Within G₀W₀@r²SCAN, orthorhombic Ba2ZnP2 (space group Ibam) (start: r²SCAN) is found to have a minimum over k of E_c(k) − E_v(k) in r2SCAN-based G0W0 of 1.54 eV and a difference between the direct and fundamental band gaps (G0W0 from r2SCAN) of 0.18 eV.
tetragonal Sr2MgZr3O9 (space group P4/mmm) (start: r²SCAN) was studied in G₀W₀@r²SCAN, where its minimum over k of E_c(k) − E_v(k) in r2SCAN-based G0W0 equals 4.57 eV and its difference between the direct and fundamental band gaps (G0W0 from r2SCAN) equals 0.44 eV.
Ga2SiS (space group I-42d) (start: r²SCAN) was studied in G₀W₀@r²SCAN, where its minimum over k of E_c(k) − E_v(k) in r2SCAN-based G0W0 equals 2.33 eV and its difference between the direct and fundamental band gaps (G0W0 from r2SCAN) equals 0.04 eV.
tetragonal BeCdGe2As4 (space group I-4) (start: r²SCAN) was studied in G₀W₀@r²SCAN, where its minimum over k of E_c(k) − E_v(k) in r2SCAN-based G0W0 equals 1.18 eV and its difference between the direct and fundamental band gaps (G0W0 from r2SCAN) equals 0.03 eV.
Within G₀W₀@r²SCAN, Zn2TeS (space group I-42d) (start: r²SCAN) is found to have a minimum over k of E_c(k) − E_v(k) in r2SCAN-based G0W0 of 2.88 eV and a difference between the direct and fundamental band gaps (G0W0 from r2SCAN) of 0.00 eV.
Within G₀W₀@r²SCAN, monoclinic digallium tritelluride (space group Cc) (start: r²SCAN) is found to have a minimum over k of E_c(k) − E_v(k) in r2SCAN-based G0W0 of 1.80 eV and a difference between the direct and fundamental band gaps (G0W0 from r2SCAN) of 0.20 eV.
As measured, Y3Al5O12 (Ia-3d) has an optical gap of 6.9 eV (295 K, host exciton peak). YAG (yttrium aluminum garnet) (start: r²SCAN) was studied in G₀W₀@r²SCAN, where its minimum over k of E_c(k) − E_v(k) in r2SCAN-based G0W0 equals 7.42 eV and its difference between the direct and fundamental band gaps (G0W0 from r2SCAN) equals 0.00 eV.
Within G₀W₀@r²SCAN, rhombohedral Al6Ge5 (space group R-3c) (start: r²SCAN) is found to have a minimum over k of E_c(k) − E_v(k) in r2SCAN-based G0W0 of 1.13 eV and a difference between the direct and fundamental band gaps (G0W0 from r2SCAN) of 0.26 eV.
Within G₀W₀@r²SCAN, Al2SbAs (space group P-4m2) (start: r²SCAN) is found to have a minimum over k of E_c(k) − E_v(k) in r2SCAN-based G0W0 of 1.63 eV and a difference between the direct and fundamental band gaps (G0W0 from r2SCAN) of 0.00 eV.
Experiment gives MgAl2S4 (Pnma) an optical gap of 4.33 eV (at 13 K, by optical absorption, on a single crystal). Within G₀W₀@r²SCAN, rhombohedral magnesium thioaluminate (space group R-3m) (start: r²SCAN) is found to have a minimum over k of E_c(k) − E_v(k) in r2SCAN-based G0W0 of 3.98 eV and a difference between the direct and fundamental band gaps (G0W0 from r2SCAN) of 0.05 eV.
orthorhombic RbBaPS4 (space group Pnma) (start: r²SCAN) was studied in G₀W₀@r²SCAN, where its minimum over k of E_c(k) − E_v(k) in r2SCAN-based G0W0 equals 4.60 eV and its difference between the direct and fundamental band gaps (G0W0 from r2SCAN) equals 0.00 eV.
Within G₀W₀@r²SCAN, monoclinic CsSnSbTe3 (space group P21/m) (start: r²SCAN) is found to have a minimum over k of E_c(k) − E_v(k) in r2SCAN-based G0W0 of 1.37 eV and a difference between the direct and fundamental band gaps (G0W0 from r2SCAN) of 0.04 eV.